With DFT-PBE, we obtain for Cs2Li3GaS4 [C222] a volume of 24.4 Å³/atom.

With DFT-PBE, we obtain for KLuS$_{2}$ [R-3m] a volume of 25.1 Å³/atom. In the lab, KLuS2 (R-3m) shows a volume of 24.61 Å³/atom (301 K, diffraction).

With r2SCAN+U, we obtain for Sr$_{2}$TaVO$_{6}$ [I4/m] a volume of 12.4 Å³/atom.

With r2SCAN+rVV10, we obtain for AgCN [R3m] a volume of 16.7 Å³/atom.

Calculations on YbIr2 [Fd-3m] with DFT (r2SCAN) yield a volume of 17.6 Å³/atom. As measured, it has a volume of 17.37 Å³/atom (diffraction).

With DFT (r2SCAN), we obtain for K$_{3}$TcO$_{2}$(CN)$_{4}$ [P-1] a volume of 19.1 Å³/atom. As measured, it has a volume of 18.93 Å³/atom (90 K, diffraction).

Calculations on BaFeH8 [I-4m2] with hybrid DFT (HSE06) yield a volume of 9.2 Å³/atom.

With DFT (r2SCAN), we obtain for La$_{2}$Au$_{2}$ZnAl [Pmc2$_{1}$] (treated as non-magnetic) a volume of 23.1 Å³/atom.

With hybrid DFT (HSE06), we obtain for La$_{3}$Ti$_{2}$O$_{4}$N$_{3}$ [I-4m2] a volume of 13.2 Å³/atom.

Calculations on GdSc$_{2}$O$_{4}$ [Cmcm] with DFT-PBE yield a volume of 12.3 Å³/atom.

With DFT-PBE, we obtain for RbEu2F5 [I4/mcm] a volume of 19.4 Å³/atom.

With DFT (r2SCAN), we obtain for TiSiAs [I4/mmm] a volume of 15.8 Å³/atom.

With DFT-PBE, we obtain for BaSrTe4 [P4/nbm] a volume of 37.4 Å³/atom.

Calculations on Ca$_{3}$GdSbTe$_{3}$ [Pm-3m] with DFT (r2SCAN) yield a volume of 31.9 Å³/atom.

With DFT (r2SCAN), we obtain for Fe$_{2}$CoRuSb$_{8}$ [P2/m] a volume of 20.7 Å³/atom.

Calculations on YIrGe [Pnma] with DFT (r2SCAN) yield a volume of 18.7 Å³/atom.